Simulation summary

Compound	Symmetry	System	Functional	Remark	Result	lab value
intermetallic Hf₂CoAl₄	Cm	lattice fixed to that of Ti₂CoAl₄	HSE12s	-	calculated bandgap energy 0.0 eV	-
U2RhC2	I4/mmm	-	MACE-MPA-0 (machine-learned potential)	-	cell volume per atom 15 A^3/atom	-
uranium silver silicide (UAg₂Si₂)	I4/mmm	-	HSE06 hybrid DFT	doubtful: it includes the strain energy of another functional's geometry	formation energy -0.3 eV atom⁻¹	-
CaAg2Ge2	I4/mmm	+1.5% biaxial strain in the (001) plane	DFT (PBEsol)	-	cell volume per atom 20 A^3/atom	unstrained CaAg2Ge2 (I4/mmm): volume 20.49 Å³/atom (diffraction)
intermetallic K₂Ag	P6/mmm	-	HSE06 hybrid DFT	-	electronic DOS in a window of about ±0.2 eV centered on the Fermi energy 0.349 states/eV per atom; ⟨v_F⟩ 8.019 10⁵ m/s	-
barium zinc molybdenum oxide (Ba₂ZnMoO₆)	Fm-3m	-	HSE06 hybrid DFT	doubtful: two programs disagree under PBEsol	harmonic mean of the directional hole effective masses 1.830 m0	-
intermetallic NbRuCoIr	F-43m	-	PET-OMat-S (machine-learned potential)	-	cell volume per atom 15 A^3/atom	-
C2N2O6S2	C2/c	at 1.5 GPa	rVV10	-	minimum optical phonon frequency ω_min at the Γ point (imaginary modes negative) 60.84 cm⁻¹	-
In2GaBNP3	P1	+1% biaxial strain in the (010) plane	evGW@r2SCAN	-	calculated minimum direct energy gap 0.699 eV	-
barium scandium tin fluoride (BaScSnF)	P4/nmm	-	r2SCAN meta-GGA	-	volumetric mass density 4.796 g/cm³; mean nearest-neighbour distance 2.808 Å; unit-cell edge length a 4.824 Å; c 9.523 Å; mean distance d_avg of the 4 nearest atoms from the Sn site 2.909 Å	-
AgBiSb2Te4	Cmmm	-	DFT (PBEsol)	-	electronic DOS in a window of about ±0.4 eV centered on the Fermi energy 0.436 states/eV per atom	-
ordered BaMg₀.₇₅Zn₀.₂₅	P4/mmm	-	DFT-LDA	-	K_0 21 GPa	-
A15 V3Ge	Pm-3n	-	r2SCAN meta-GGA	-	unit-cell edge length a 4.736 Å; volumetric mass density 7.048 g/cm³; mean nearest-neighbour distance 2.438 Å; shortest bond length from Ge to its first coordination sphere 2.648 Å; longest Ge bond length in the first coordination shell 2.648 Å	a = 4.769 Å (beta-W type (A15), X-ray diffraction)
Ag5FCl4	I4/mmm	+1.2% biaxial strain in the (001) plane	DFT (PBEsol)	-	cell volume per atom 21 A^3/atom	-
Mg2Cd2ZnSe5	Imm2	-	PET-OMat-S (machine-learned potential)	-	cell volume per atom 27 A^3/atom	-
ZnTiN2	I-42d	-	DFT (PBEsol)	-	minimum optical phonon frequency ω_min at the Γ point (imaginary modes negative) 151.6 cm⁻¹; average high-frequency dielectric constant 8.168; static refractive index n(0) averaged over directions 2.858; signed birefringence (n_ε − n_ω) 0.099	-
intermetallic PtCo₃	Imm2	-	HSE06 hybrid DFT	-	calculated bandgap energy 0.0 eV	-
BaTeF₆	C2	-	DFT (PBEsol)	-	θ_D from elastic constants 213.6 K	-
strontium lanthanum tantalum oxide (Sr₂LaTaO₆)	C2/m	-3% (001) biaxial strain	HSE06 hybrid DFT	-	calculated bandgap energy 5.0 eV	-
CoTeBr	P2₁/m	lattice fixed to that of CoTeI	B3LYP	-	calculated bandgap energy 1.9 eV	-
Sc₂SSe₂	R3m	-	HSE06+D3(BJ)	-	formation energy -2.0 eV atom⁻¹	-
titanium selenide (Ti₃Se)	Cmcm	-	DFT (PBEsol)	-	minimum optical phonon frequency ω_min at the Γ point (imaginary modes negative) 97.21 cm⁻¹	-
intermetallic CuSnBi	R-3m	-	DFT (PBEsol)	doubtful	electronic DOS in a window of about ±0.2 eV centered on the Fermi energy 0.375 states/eV per atom	-
α′-Ga₂S₃	Cc	strained +2.25% in shear between [001] and [010]	DFT (PBEsol)	-	calculated bandgap energy 1.6 eV	unstrained Ga2S3 (Cc): band gap 3.2 eV